triclinic Ag₁₆PbMg₇Ge₈Se₃₂ (P1) by HSEsol => calculated band gap with spin-orbit coupling 1.43 eV
cubic Nb₂F₅ (Im3̄m) by r2SCAN meta-GGA => volume 13.1 Å³/atom; vs expt.: volume 13.08 Å³/atom (diffraction)
tetragonal ThHfO₄ (I4₁/a) by r²SCAN+rVV10 => net moment 0.00 μB/atom
orthorhombic Hf₁₁ZrNi₁₂ (Imm2) by r2SCAN meta-GGA => net moment 0.00 μB/atom
monoclinic TlVO₃ (thallium metavanadate) (P2₁/m) by r2SCAN meta-GGA => density 6.12 g/cm³, energy above competing phases 13 meV/atom, cohesive energy 5.15 eV/atom; vs expt.: TlVO3 (Pbcm): density 6.09 g/cm³ (290 K)
Ba12Zn12PdZrS28 (I4/m), (110) surface by r2SCAN meta-GGA (remark: may be polar) => surface energy 0.60 J/m2
orthorhombic Cs₄Ti₃Cl₁₀ (Cmce) by r²SCAN+U => largest atomic moment 1.61 μB, magnetisation 0.00 T, lead of parallel spins over the best other order -8 meV per magnetic atom
monoclinic Hf₁₅Ti₄₇CuSi (Pm) by r2SCAN meta-GGA => density 7.11 g/cm³, cohesive energy 5.05 eV/atom, states at Fermi level 0.876 per eV per atom
Hg2CdTeS2 (Cc) by the study of doping limits (r²SCAN+rVV10, against HSE06's band edges) => p-type doping limit above the valence-band top 0.08 eV, n-type doping limit below the conduction-band bottom -0.54 eV
monoclinic K₂Ni(CN)₄ (P2₁/c) by r2SCAN meta-GGA => energy of formation -0.20 eV/atom
tetragonal Fe₂PtGe (P4/mmm) by r2SCAN meta-GGA => largest atomic moment 2.98 μB, magnetisation 1.24 T, size of the spin polarisation at Fermi level 31 %, lead of parallel spins over the best other order 6.2 meV per magnetic atom
LaCo4AlO3N (P4mm) by r2SCAN meta-GGA (remark: the magnetic order is undecided) => net moment 0.70 μB/atom
rhombohedral HgZrO₃ (R3̄c) by TASK => calculated band gap 2.49 eV
monoclinic MgBe₂Zn₂Po₅ (C2) by r²SCANh => volume 29.7 Å³/atom
tetragonal Sc₂Mg₂Ru(001) surface (I4/mmm) by r²SCAN+rVV10 => work function 3.31 eV
Lu3Ni2 (C2/m) by r2SCAN meta-GGA (remark: the magnetic order is undecided) => largest atomic moment 0.04 μB, magnetisation 0.03 T, size of the spin polarisation at Fermi level 15 %, lead of parallel spins over the best other order 4 meV per magnetic atom
monoclinic Zr₅Pt₂Cu₃In₃Sn₂ (C2) by r²SCAN+rVV10 => shear modulus 67 GPa, Young's modulus 171 GPa
2H-vanadium ditelluride by r²SCAN+rVV10 => energy of formation -0.41 eV/atom
monoclinic YbCo₇F₁₆ (C2) by r²SCAN+U (remark: the magnetic order is undecided) => net moment 0.12 μB/atom
Sc2Ti6WN9 (R3m) by r2SCAN meta-GGA => energy of formation -1.79 eV/atom
hexagonal MoSeS (molybdenum sulfide selenide) (P6̄m2) by HSE06 hybrid DFT => calculated least direct gap 1.00 eV, calculated band gap with spin-orbit coupling 0.85 eV; vs expt.: MoSeS (P3m1): optical gap 1.78 eV (film, 1 layer, 0 K, photoluminescence of the neutral exciton)
cubic NaBi₁₂O₂₀ (I23) by r2SCAN meta-GGA => energy of formation -1.19 eV/atom
CsFeGe2O6 (I41/a) by r²SCAN+U => largest atomic moment 3.80 μB, magnetisation 0.00 T, lead of parallel spins over the best other order -4 meV per magnetic atom
hexagonal Ti₂InB₂(0001) surface (P6̄m2) by r2SCAN meta-GGA => surface energy 1.83 J/m2